Calculated properties

compound & symmetry & case & theory & remark & result & experiment \\
\hline
Cr$_{3}$(PO$_{4}$)$_{4}$ & Cccm & - & HSE & - & largest sphere-integrated Cr moment magnitude 2.53 μ_B; largest sphere-integrated O moment magnitude 0.37 μ_B & - \\
orthorhombic Mg$_{2}$GeO$_{4}$ & Pnma & Sm substitutional on Mg, site 4c at 0.22 0.25 0.49, in the growth that favours it most & r2SCAN with HSE06 band edges & - & formation energy (E$_{F}$ = E$_{g}$/2) 0.40 eV & - \\
Ti$_{6}$VNi$_{5}$ & P2/m & - & r2SCAN+SOC & - & orbital moment μ$_{L}$ of V for spins parallel to [1 0 −0.06] -0.015 μ_B & - \\
MnCu$_{3}$ & Pmmn & - & r2SCAN+SOC & - & Mn orbital moment for magnetization along the b axis 0.011 μ_B; μ$_{orb}$ of Mn (spins ∥ a) 0.012 μ_B & - \\
MgNi$_{3}$B$_{2}$ & P6$_{4}$22 & n-type carriers & r2SCAN+SOC & The undoped crystal's own electrons and holes change the coefficient by 10 μV/K or more up to 10²¹ per cm³ at 300 K, up to 10²¹ at 600 K and up to 10²¹ at 900 K, and the second set's often at heavier doping and lower temperature too. Those values, of which some even have their sign reversed, hang on the overlap, and on giving electrons and holes the same relaxation time. r2SCAN can close a real gap & S (600 K, doping 1e+21 cm⁻³) 8 μV K⁻¹ & - \\
Gd$_{2}$GeCl$_{2}$ & P-3m1 & - & r2SCAN+SOC & - & magnetocrystalline anisotropy coefficient 0.051 MJ/m³; magnetic anisotropy ΔE 0.021 meV per magnetic atom & - \\
Zr$_{4}$IrZn & I422 & - & r²SCAN & - & principal EFG component V$_{zz}$ at the Ir site -4.13 ×10²¹ V/m²; EFG asymmetry (Ir) 0.00 & - \\
Ba$_{3}$ZnOs$_{2}$O$_{9}$ & P6$_{3}$/mmc & - & r²SCAN & - & Os NQCC (absolute value) 51.6 MHz; Os NQR frequency ν$_{NQR}$ (highest line) 25.8 MHz & - \\
AgCuZnSnTe$_{4}$ & I-4 & - & r2SCAN+rVV10 & - & √⟨u²⟩ per Cartesian component for Ag at 298 K 0.162 Å; √⟨u²⟩ per Cartesian component for Cu at 298 K 0.140 Å; √⟨u²⟩ per Cartesian component for Zn at 298 K 0.133 Å; √⟨u²⟩ per Cartesian component for Sn at 298 K 0.113 Å; √⟨u²⟩ per Cartesian component for Te at 298 K 0.118 Å & - \\
Fe$_{2}$As$_{3}$ & R-3c & - & r²SCAN & - & slowest magnon speed 42 km/s & - \\
NiPt$_{2}$Au & P4/mmm & - & r²SCAN & - & principal EFG component V$_{zz}$ at the Pt site 2.39 ×10²¹ V/m²; EFG asymmetry (Pt) 0.00 & - \\
Pd5InSe & P4/mmm & neutral In vacancy, In-rich & r²SCAN & ends as Pd on In's site, 4.9 Å from a vacancy of Pd & change in total magnetic moment 0.0 μ_B & - \\
3R-WSe2 & R3m & interstitial W & DD-RSH-CAM & further charges may be stable & trap level E$_{t}$ − E$_{v}$ (3+/2+) 0.07 eV & - \\
Mn$_{2}$NiPd$_{9}$ & P4/mmm & - & r²SCAN & - & plasma frequency ω$_{p}$ 5.34 eV; root-mean-square Fermi velocity 4.45 ×10⁵ m/s; bulk resistivity × electron mean free path 10.4 ×10⁻¹⁶ Ω m²; plasma frequency along the direction where it is lowest 5.28 eV; largest principal plasma frequency 5.37 eV; figure of merit ρλ along the optimal transport axis 10.1 ×10⁻¹⁶ Ω m² & - \\
rutile manganese(IV) oxide & - & - & r²SCAN & - & Curie–Weiss temperature -196 K & Curie-Weiss temperature = -783 K (β (rutile), single crystal, Curie-Weiss fit above the Néel temperature, magnetic susceptibility) \\
Ag$_{2}$Ga$_{2}$Se$_{3}$S & C2 & - & GW (G0W0@r2SCAN) & - & calculated minimum direct band gap 1.91 eV; bandgap calculated with spin–orbit coupling (SOC) 1.89 eV; calculated spin-orbit-corrected direct band-gap energy 1.89 eV & - \\
BaCuTeF & P4/nmm & geometry optimized with r2SCAN & G0W0@r2SCAN, plus r2SCAN's shift by spin-orbit coupling & - & calculated band-gap energy 2.06 eV & band gap = 2.3 eV \\
SrCrN$_{2}$ & P2$_{1}$/c & - & r2SCAN shifted to the HSE06 gap & - & direct absorption coefficient at 589 nm 33 per μm & - \\
Rh2CrAl & Fm-3m & - & r2SCAN+SOC & - & magnetocrystalline anisotropy coefficient -1.34 MJ/m³; magnetic anisotropy ΔE -0.45 meV per magnetic atom & - \\
CaLaO(BO3) & Pnma & at 300 K & r²SCAN & - & wavenumber below which modes carry 90% of the heat in a polycrystal with 100 nm grains 342 cm⁻¹ & - \\
CdZnSe2 & I-42d & - & r2SCAN+rVV10 and r2SCAN & - & polaron effective mass m$_{p}$* (holes) 0.80 mₑ & - \\
Y$_{3}$RhIr$_{2}$ZnSn$_{2}$ & Amm2 & 193Ir Mössbauer effect & r²SCAN & - & Mössbauer quadrupole splitting of iridium 5.50 mm/s; principal EFG component V$_{zz}$ at the Ir site 34.1 ×10²¹ V/m²; EFG asymmetry (Ir) 0.53 & - \\
Sc$_{4}$IrAl & F-43m & 193Ir Mössbauer effect & r²SCAN & - & Mössbauer quadrupole splitting of iridium 4.63 mm/s; principal EFG component V$_{zz}$ at the Ir site 30.0 ×10²¹ V/m²; EFG asymmetry (Ir) 0.00 & - \\
Ti$_{6}$MnSe$_{2}$ & P-62m & - & r2SCAN+SOC & - & magnetocrystalline anisotropy coefficient -0.093 MJ/m³; magnetic anisotropy ΔE -0.082 meV per magnetic atom & - \\